Calculated properties

With SevenNet-0 (machine-learned potential), we obtain for Cu₂MgSiO₄ [P3̄m1] a heat of formation of -1.38 eV per atom.
Calculations on the barium lead tin oxide BaPbSn₂O₆ [P4/mmm] (+0.8% equibiaxial strain in (001)) with HSE06@PBE yield a calculated VBM–CBM gap of 2.23 eV.
With SevenNet-l3i5+D3(BJ) (machine-learned potential), we obtain for Al₄TeSeS₂ [P3m1] ((0001) plane strained biaxially by +1.5%, remaining dimensions unchanged) a lowest optical phonon frequency at Γ (imaginary shown as negative) of 19.44 cm^-1.
Calculations on AgGaAsCl [I2₁2₁2₁] with DFT-PBE (remark: doubtful) yield a mh* (harmonic average over directions) of 0.446 mₑ.
With DFT (LDA), we obtain for the yttrium indium aluminum nitride Y₂InAlN₄ [P3m1] a mean atomic volume of 15.1 Å³ per atom.
Calculations on the lithium aluminum tantalum phosphide LiAlTaP₃ [Ama2] with DFT-r2SCAN yield a DOS within ~0.4 eV of EF of 0.258 states/eV per atom.
With PBE0, we obtain for BaCaHf2O6 [Amm2] (on the lattice of BaSrHf2O6) a calculated lowest direct bandgap of 6.402 eV.
With MACE-MPA-0 (machine-learned potential), we obtain for Li2SrTa2Te7 [I4/mmm] a mean atomic volume of 28.3 Å³ per atom.
Calculations on the cadmium scandium sulfide CdSc₂S₄ [I4̄] with DFT-r2SCAN yield a heat of formation of -1.56 eV per atom.
Calculations on Hf₂Ti₆CN₃ [C2/m] ([100] axis strained uniaxially by -1.5%) with DFT-PBEsol yield a mean atomic volume of 13.0 Å³ per atom.
Calculations on 3R-WS₂ [R3m] (pressurized to 0.5 GPa) with rev-vdW-DF2 yield a calculated VBM–CBM gap of 0.95 eV. When WS2 (3R, R3m) at ambient pressure is measured, the optical gap is 2.07 eV.
Calculations on a sheet of Sn2ZrPtS4Se4 (+3% uniaxial strain in its plane, at right angles to a shortest lattice vector) with LAK yield a CBM depth below vacuum of 5.38 eV.
Calculations on the gallium phosphide GaP with DFT-r2SCAN yield a calculated VBM–CBM gap of 1.85 eV. When it is measured, the band gap is 2.24 eV (300 K).
With MACE-MPA-0 (machine-learned potential), we obtain for GeSiO₄ [P6̄m2] a heat of formation of -2.33 eV per atom.
With DFT (LDA), we obtain for In2GaAlSb4 [R3m] (remark: without LO-TO splitting) a highest phonon wavenumber at q = 0 (without LO–TO splitting) of 317 cm^-1.
With DFT-PBEsol, we obtain for Sn4S5Se3 [Cm] a mean atomic volume of 24.3 Å³ per atom.
With DFT-PBEsol, we obtain for chalcopyrite CuGaSe₂ [I4̄2d] (remark: without LO-TO splitting) a highest phonon wavenumber at q = 0 (without LO–TO splitting) of 244 cm^-1. When CuGaSe2 (I-42d) is measured, the highest zone-centre phonon is 257 cm⁻¹ (polarised infrared reflectivity).
With DFT-PBEsol, we obtain for the indium gallium aluminum phosphide InGaAlP₃ [Cm] ([010] axis strained uniaxially by -0.5%) a lattice parameter a of 13.11 angstrom, a length of lattice vector b of 3.929 angstrom, a lattice parameter c of 5.610 angstrom, a crystallographic density Dx of 3.869 g/cm^3, an average nearest-neighbor distance of 2.384 angstrom and a shortest bond length from In to its first coordination sphere of 2.515 angstrom.
Calculations on Nb₃AsP₂ [C2] (+2.4% equibiaxial strain in (100)) with DFT-r2SCAN yield a strain perpendicular to the (100) plane of -1.437 %.
Calculations on GeSi₇ [P4̄3m] (+2% strain along [111], no Poisson relaxation) with DFT-PBE yield an average nearest-neighbor distance of 2.387 angstrom, a shortest bond length from Ge to its first coordination sphere of 2.420 angstrom and a longest Ge–neighbour distance in the first coordination sphere of 2.441 angstrom.
Calculations on MnFe₂Ir₄Ni₅ intermetallic [Pmmm] with DFT-PBEsol yield a mean atomic volume of 12.0 Å³ per atom.
Calculations on RuFe2Ni [P4/mmm] (+3% uniaxial strain along [001]) with DFT-PBEsol yield an average transverse strain of -1.034 %.
With DFT (LDA), we obtain for beta-Ag₂Se (-0.75% equibiaxial strain in (001)) (remark: doubtful: it relaxed to a cell whose proportions differ from the given one's by over 8%) a calculated VBM–CBM gap of 0.00 eV. When unstrained Ag2Se (P212121) is measured, the band gap is 0.07 eV (approximate).
With DFT-PBEsol, we obtain for TaWCN [P31m] a DOS within ~0.4 eV of EF of 0.112 states/eV per atom.